DFT results

PdSrSb (P6_3/mmc) / r2SCAN+rVV10 / ΔHf -1.0 eV per atom
Nb8Li7O24 (P1) / r2SCAN shifted to the HSE06 gap / refractive index at 589 nm at 32° to the c axis 2.23 / n(589 nm) at 13° from the a axis 2.29 / n (λ = 589 nm, E at 15° to b) 2.51
BiAgSrF6 (P4_2nm) / hybrid DFT (HSE06) / calculated direct band gap 5.22 eV / calculated band gap with SOC 4.46 eV / calculated minimum direct band gap with spin-orbit coupling 4.52 eV
CaMg2Br6 (C2/m) / r2SCAN+rVV10 shifted to the HSE06 gap / refractive index in the long-wavelength limit 1.82 / high-frequency dielectric constant ε∞ 3.30 / optical constant n at 589 nm 1.85 / static electronic birefringence 0.030 / refractive-index anisotropy at 589 nm 0.033 / Abbe value 36
Rh5NiMg6 (Immm) / DFT (r2SCAN) / Ni 3d PDOS at EF (states/eV/Ni atom) 0.63 / Rh 4d PDOS at EF (states/eV/Rh atom) 0.55
Sr2RhCuZn6 (Fm-3m) / DFT (r2SCAN) / ε″ (interband, 3 eV) 14 / ε″ (interband, 5 eV) 5.4
RhSrNaH6 (F-43m) / DFT (r2SCAN) / electron effective mass 0.55 m₀
Cs2RbBiCl6 (P21/c) / r2SCAN+rVV10 / closest Bi–Cl contact distance 2.71 Å / closest Rb–Cl contact distance 3.13 Å / closest Cs–Cl contact distance 3.44 Å
Sn3AuCu (P-1) / DFT (r2SCAN) / lightness (L*) 91 / CIELAB a* 1 / CIELAB b* (+ yellow, − blue) 1 / C* (CIELAB color) 2
SnY6Se5 (C2/m) / r2SCAN+rVV10 / Y 4d PDOS per atom integrated over occupied states 2.1 / Sn 5s PDOS per atom integrated over occupied states 1.3 / tin 5s band centre (filled states only, Fermi level at zero) -7.94 eV / Sn 5p PDOS per atom integrated over occupied states 3.2 / tin 5p band centre (filled states only, Fermi level at zero) -2.14 eV / Se 4p PDOS per atom integrated over occupied states 4.6
MnNaBr2Cl (Cmcm) / r2SCAN+U+rVV10 / hole eff. mass (a direction) 0.60 m₀
Cr7Mn (R-3m) / DFT (r2SCAN) / elastic stiffness C11 225 GPa / elastic stiffness C12 8.4 GPa / elastic stiffness C13 11.2 GPa / elastic stiffness C33 218 GPa / elastic stiffness C44 111 GPa / elastic stiffness C14 5.6 GPa
UNaI4Cl2 (C2) / r2SCAN+U / maximum sphere-projected spin moment 1.35 μ_B
Nb3V3Ir2 (R32) / DFT (r2SCAN) / reflectivity at 450 nm 63 % / reflectivity at 550 nm 67 % / reflectivity at 633 nm 66 % / reflectivity at 650 nm 66 %
CuAgTl2Br6 (P2_1/c) / r2SCAN+U+rVV10 / copper 3d band centre (filled states only, Fermi level at zero) -3.38 eV / Br 4p PDOS per atom integrated over occupied states 5.4 / bromine 4p band centre (filled states only, Fermi level at zero) -2.23 eV
ZnTi3 (I4/mmm) / DFT (r2SCAN) / mean Ti Bader volume 14.6 Å³ / mean Zn Bader volume 21.0 Å³
UCaNa2Se4 (P2/m) / r2SCAN+rVV10 / U 6d PDOS per atom integrated over occupied states 2.4 / U 5f PDOS per atom integrated over occupied states 2.9 / band center ε_5f − E_VBM of occupied U states -0.90 eV / Se 4p PDOS per atom integrated over occupied states 4.9 / band center ε_4p − E_VBM of occupied Se states -2.48 eV
Cu2CaSb2 (P4/nmm) / DFT (r2SCAN) / ε′(633 nm) 14 / imaginary part of the dielectric constant at a wavelength of 633 nm 8.6
Rb4KF5 (I4/m) / hybrid DFT (HSE06) / calculated band-gap energy 7.7 eV
CoGdC2 (Amm2) / DFT (r2SCAN) / C 2p PDOS per atom integrated over occupied states 3.2 / carbon 2p band centre (filled states only, Fermi level at zero) -5.08 eV
Al4SrBa (Imm2) / DFT (r2SCAN) / minimum Al–Al interatomic distance 2.79 Å / closest Sr–Al contact distance 3.27 Å / closest Ba–Al contact distance 3.34 Å
AlGaRhNi (Pmmm) / DFT (r2SCAN) / Ni 3d PDOS per atom integrated over occupied states 8.9 / nickel 3d band centre (filled states only, Fermi level at zero) -2.35 eV / Rh 4d PDOS per atom integrated over occupied states 8.5 / rhodium 4d band centre (filled states only, Fermi level at zero) -3.44 eV / Ga 4s PDOS per atom integrated over occupied states 1.0 / gallium 4s band centre (filled states only, Fermi level at zero) -8.27 eV
YScAs2O8 (I-4m2) / DFT (r2SCAN) / Y 4d PDOS per atom integrated over occupied states 1.1 / band center ε_4d − E_VBM of occupied Y states -2.77 eV / Sc 3d PDOS per atom integrated over occupied states 1.1 / band center ε_3d − E_VBM of occupied Sc states -2.61 eV / As 4s PDOS per atom integrated over occupied states 0.5 / band center ε_4s − E_VBM of occupied As states -7.98 eV
Sr2GeSb2 (P2_1/c) / r2SCAN+rVV10 / calculated direct band gap 0.89 eV / calculated band gap with SOC 0.42 eV
Ti3Hf2Sb2 (C2/m) / DFT (r2SCAN) / hafnium electric field gradient (Vzz) 13.8 ×10²¹ V/m² / EFG asymmetry (Hf) 0.66 / size of the Hf NMR quadrupolar coupling CQ 1121 MHz / highest Hf NQR frequency 229 MHz / antimony electric field gradient (Vzz) 8.50 ×10²¹ V/m² / EFG asymmetry (Sb) 0.38
Co3OF5 (Pmn2_1) / hybrid DFT (HSE06) / magnitude of the largest Co magnetic moment within atomic spheres 2.89 μ_B / magnitude of the largest O magnetic moment within atomic spheres 0.34 μ_B
C25H20Cl4O8S4Si (I-4) / r2SCAN+rVV10 / mn* parallel to the (001) plane 28 m₀ / me*[001] 40 m₀
C10H14CuIS2 (C2/m) / r2SCAN + SOC / valence-band spin splitting 0.00 meV / linear-in-k valence-band spin-splitting parameter 0.00 eV Å / conduction band spin-splitting energy 0.00 meV / spin-splitting coefficient α for conduction electrons 0.00 eV Å
RhNi2Fe (I-4m2) / DFT (r2SCAN) / calculated band-gap energy 0.0 eV
Ni2LuB2 (C2/c) / DFT (r2SCAN) / average QTAIM charge of Lu 1.74 e / average QTAIM charge of Ni -0.34 e / average QTAIM charge of B -0.53 e
FeAsO4 (P6422) / hybrid DFT (HSE06) / magnitude of the largest Fe magnetic moment within atomic spheres 3.87 μ_B / magnitude of the largest O magnetic moment within atomic spheres 0.12 μ_B; vs experiment: FeAsO4 (P21/c): ordered moment = 4.01 μB (for Fe, 4.2 K, time-of-flight neutron powder diffraction)
K2Rb3AtO6 (C2/m) / DFT (r2SCAN) / effective mass of holes at an angle of 5° to [101] 5.4 m₀ / effective mass of holes at an angle of 4° to [10−1] 11 m₀ / m*h,b 36 m₀